formula  symmetry  system  method  average volume per atom [Å³ per atom]  measured
Ti2Nb4NiRu5  I4/mmm  -  PET-OMat-S (machine-learned potential)  15.4  -
Y2ZrN3  #164  P = 4 GPa  PET-OMAD-S (machine-learned potential)  13.0  -
ordered In0.5Ga0.5S  #160  under uniaxial strain of -1% in the [0001] direction  HSE06+D3(BJ)  22.8  -
Cd2Zn2S3Se  #35  under uniaxial strain of +3.6% in the [010] direction  DFT (LDA)  22.4  -
TaPdCu4  #216  -  EAM (force field)  13.1  -
tin selenide  #87  -  DFT-PBEsol  31.7  SnSe (Fm-3m): volume 27.27 Å³/atom (diffraction)
gallium arsenide  #194  -  vdW-DF3-opt1  19.0  GaAs (F-43m): volume 22.59 Å³/atom (diffraction)
ordered PbS0.8Se0.2  #139  -  HISS  26.9  -
Nb5Zn  P-62m  -  optB86b-vdW  17.8  -
Ga2AlBP4  P3m1  +3% biaxial strain in the (10-10) plane  PET-MAD-S 1.6 (machine-learned potential)  19.0  -
Hg2TeSe  P-4m2  -  optB88-vdW  32.1  -
Pb3HgSe2Te2  #156  -  AM05  39.6  -